Calculated properties

Calculations on orthorhombic NbV<sub>3</sub>Se<sub>8</sub> [Imm2] with rVV10 yield a volume of 22 Å³/atom.

Calculations on rhombohedral Cd<sub>6</sub>SO<sub>5</sub> [R3] with PBEsol yield a volume of 17 Å³/atom.

With HSE06, we obtain for monoclinic Cu2GeS3 [Cc] a volume of 19 Å³/atom.

With LDA, we obtain for Ti3Ir2NiGa3 [P-62m] a volume of 14 Å³/atom.

With r2SCAN, we obtain for tetragonal Pd<sub>5</sub>PtPb<sub>14</sub> [I4mm] a volume of 25 Å³/atom.

With r2SCAN, we obtain for monoclinic CaLaPtSi [Pm] a volume of 25 Å³/atom.

With r2SCAN, we obtain for tetragonal MoPt<sub>2</sub>Cu [P4/mmm] a volume of 14 Å³/atom.

With r2SCAN, we obtain for NiSi2 [Fm-3m] a volume of 13 Å³/atom. Measurements on it find a volume of 13.17 Å³/atom (diffraction).

Calculations on V2Co2PtNi3 [I4mm] with r2SCAN yield a volume of 12 Å³/atom.

With PBEsol, we obtain for tetragonal LaNiAs<sub>2</sub> [P4/nmm] a volume of 20 Å³/atom.

With r2SCAN+D3(BJ)-ATM, we obtain for hexagonal Y<sub>3</sub>PtZn<sub>3</sub>Si<sub>2</sub> [P-62m] a volume of 19 Å³/atom.

Calculations on B2 ScAg with PET-OMat-S (machine-learned potential) yield a volume of 20 Å³/atom. Experimentally, ScAg (Pm-3m) has a volume of 19.86 Å³/atom (diffraction).

With PET-OMAD-S (machine-learned potential), we obtain for orthorhombic CaHOF [Pmn2<sub>1</sub>] a volume of 12 Å³/atom.

Calculations on rhombohedral NaAcTe<sub>2</sub> [R-3m] with HSE06 yield a volume of 37 Å³/atom.

With r2SCAN+rVV10, we obtain for Sc2Mn3ZnCd3 [Cm] a volume of 16 Å³/atom.

Calculations on trigonal Ti<sub>4</sub>CP<sub>2</sub>N [P-3m1] with PET-OMAD-S (machine-learned potential) yield a volume of 12 Å³/atom.

Calculations on tetragonal SbGaO<sub>2</sub>Se [P4mm] with PBEsol+D3(BJ) yield a volume of 16 Å³/atom.

Calculations on Ti4NbGe3 [I4/mcm] with r2SCAN yield a volume of 16 Å³/atom.

Calculations on hexagonal Y<sub>3</sub>IrNi<sub>2</sub>Al<sub>3</sub> [P-62m] with OFR2 yield a volume of 18 Å³/atom.

With vdW-DF2, we obtain for tetragonal CaAgCu<sub>4</sub> [I-4m2] a volume of 17 Å³/atom.

Calculations on monoclinic BeZnS<sub>2</sub> [Cm] with PET-OMat-S (machine-learned potential) yield a volume of 17 Å³/atom.

With PBEsol, we obtain for monoclinic AlGaS<sub>2</sub>Te [Cm] a volume of 24 Å³/atom.

With Stillinger-Weber (force field), we obtain for Cd2Zn3S5 [Cm] a volume of 22 Å³/atom.

With PBEsol, we obtain for PdIr2Si2 [C2/m] a volume of 14 Å³/atom.